Computed values

Compound, Space group, System, Functional, Mean atomic volume [Å^3/atom], observed
GaPtTi4, I422, +2.4% biaxial strain in the (110) plane, PBEsol, 16.4, -
CoCu3Al6, P3m1, -, EAM (force field), 15.8, -
Hg3S2Se2Zn, Cmm2, -, PET-MAD-S 1.6 (machine-learned potential), 26.0, -
Al3In4Sb7, R3m, -1.5% biaxial strain in the (0001) plane, PBEsol, 31.6, -
Al2As3B3Sb2, Imm2, +1% uniaxial strain along [010], PET-OMat-S (machine-learned potential), 19.6, -
BInPSb, P-4m2, -, PET-MAD-S 1.6 (machine-learned potential), 20.9, -
C4H5N3O2, P1, -, PET-OMat-S+D3(BJ) (machine-learned potential), 9.4, "volume = 9.69 Å³/atom (105 K, diffraction)"
O6PdSb2Sr, R3, -, LDA, 13.9, -